Calculated properties

* KTbPdO3 [C2/m]: DFT-HSE06 (remark: 4f levels left out) computed direct band gap 2.77 eV
* MoNi5Cu2 [I4/mmm]: DFT-r2SCAN average volume per atom 11.3 Å³ per atom
* BaSr3Ti4O12 [P4/mmm], (100) surface: DFT-r2SCAN surface energy per unit area 1.21 J/m2
* (112̄0)-oriented ScGaO₃ surface [P6₃cm]: DFT-r2SCAN VBM depth below vacuum 6.68 eV
* cubic GaAs: r2SCAN's bands fitted to HSE06's (with spin-orbit coupling) bandgap of the input band structure (HSE06 with SOC) 1.26 eV
* Li₃Ti₂V₃O₁₀ [P1̄]: r2SCAN+U ρ 3.91 g/cc, energy relative to the most stable decomposition products 45 meV/atom
* Na₂Si₂S₅ [Cmcm]: HSE06, without spin-orbit coupling computed bandgap of the photodiode absorber 4.50 eV
* MgBe₂P₂ [P3̄m1]: TASK computed min. direct gap minus E_g (TASK mGGA) 1.75 eV
* Li₅Ni₂O₂F₅ [I4/mmm]: r2SCAN+U G-modulus 70 GPa, E 173 GPa
* Sc₂CuAl₃ [R3̄m]: DFT-PBEsol ΔE_f -0.49 eV per atom
* (130)-oriented MnIrBr₆ surface [C2/m]: DFT-r2SCAN work function φ 6.30 eV
* TlNiAsO4 [R-3]: DFT-HSE06 computed direct band gap 4.49 eV
* Rh₂InAs [P2₁/c]: r2SCAN+rVV10, with independent particles film extinction coefficient at 193 nm 2.20, index of refraction of the film at 193 nm 1.69
* GeS₂ [P6₃mc]: optB86b-vdW magnetization M 0.00 Bohr magnetons per atom
* Rb₂Mn₃Te₄ [Ibam]: Boltzmann equation in r2SCAN (remark: without scattering by spins) highest-to-lowest directional ratio of lattice thermal conductivity κ_l at 300 K obtained by solving the BTE with r2SCAN force constants 1.74, r2SCAN BTE phonon thermal conductivity κ_ph in the direction of poorest heat conduction at 300 K 0.51 W m-1 K-1, mean phonon thermal conductivity at 300 K calculated with the r2SCAN functional 0.74 W m-1 K-1
* (111)-oriented NiTa₂O₆ surface [P4₂/mnm]: DFT-r2SCAN surface energy per unit area 1.35 J/m2
* SrBiSe₂F [Pmn2₁]: DFT-HSE06 computed energy band gap 1.03 eV
* Ca₃V₂O₈ [C2/m]: DD-RSH-CAM computed energy band gap 6.92 eV [measured: Ca3V2O8 (R3c): band gap = 3.55 eV (powder, UV-vis diffuse reflectance)]
* ZrVO₄ [P2/c]: DFT-HSE06 (remark: without scattering by spins) BTE-calculated a-axis lattice thermal conductivity κ_L at T = 300 K at the HSE06 level 8.98 W m-1 K-1, b-axis lattice thermal conductivity at 300 K (HSE06, phonon BTE) 5.75 W m-1 K-1, κ_L along c at 300 K (HSE06, phonon BTE) 10.05 W m-1 K-1, isotopically pure mean κ_L at 300 K (HSE06, BTE) 8.35 W m-1 K-1, κ_L along the highest-κ_L direction (BTE, HSE06, 300 K) 10.23 W m-1 K-1
* cubic YbF₂: DFT-r2SCAN (remark: without scattering by electrons) κ_L along a at 300 K (BTE, r2SCAN) 4.58 W m-1 K-1, κ_L along b at 300 K (r2SCAN, phonon BTE) 4.58 W m-1 K-1, c-axis lattice thermal conductivity at 300 K from the Boltzmann transport equation with r2SCAN 4.58 W m-1 K-1, directionally averaged lattice thermal conductivity κ_l at 300 K for a monoisotopic composition (Peierls–Boltzmann equation, r2SCAN) 4.59 W m-1 K-1, lattice contribution to the thermal conductivity at 300 K, maximized over direction (Boltzmann equation, r2SCAN functional) 4.58 W m-1 K-1
* delafossite AgScO2 [R-3m]: an optimally tuned hybrid (PBE-based) tuned short-range exact-exchange admixture 34.3 %, ⟨r²⟩ − ⟨r⟩² of the Wannier function used for tuning 1.02 Å²
* Ni₂MnGa [I4/mmm]: Meep, on r2SCAN+rVV10 extinction ratio of the wire grid at 365 nm 26.3 dB, transmission of the wire grid at 365 nm 66 %
* (001)-oriented Ti₂MoAu surface [P4/mmm]: DFT-r2SCAN surface energy per unit area 1.78 J/m2
* Cs₂SmF₅ [Pnma]: r2SCAN+rVV10 average volume per atom 21.2 Å³ per atom
* SrS₂ [I4/mcm]: DFT-r2SCAN magnetization M 0.00 Bohr magnetons per atom
* hexagonal Al₄SiC₄: r2SCAN+rVV10 average volume per atom 11.2 Å³ per atom [measured: volume = 11.20 Å³/atom (298 K, diffraction)]
* BaO₃ [P4̄2₁m], carriers: electrons: a model fitted to full electron-phonon transport (PBEsol, on bands fitted to HSE06's) maximum n-type power factor (direction-averaged, from a model fitted to full matrix elements) 2.2 μW/(cm K²)
* X2-Y₂SiO₅ [C2/c]: r2SCAN+rVV10 mean refractive index change per unit pressure 4.13 10⁻³ per GPa, stress-optical constant C_max 4.58 per TPa, maximum acousto-optical figure of merit n⁶p²/(ρv³) for longitudinal sound waves 1.24 10⁻¹⁵ s³/kg, largest Brillouin scattering figure of merit n⁷p²/ρv 84.5 10⁻⁹ m² s/kg
* LiHfSe₂ [P3̄m1]: r2SCAN, from the Fermi surface direction-averaged plasma frequency 4.28 eV
* (110)-oriented CaZr₂Ir₂ surface [I4/mmm]: DFT-r2SCAN surface energy per unit area 1.24 J/m2
* DyScS3 [Pnma]: DFT-r2SCAN lattice contribution to the thermal conductivity at 300 K, maximized over direction (Boltzmann equation, r2SCAN functional) 2.26 W m-1 K-1
* (105)-oriented La₂GeS surface [I4₁/amd]: DFT-r2SCAN work function φ 2.99 eV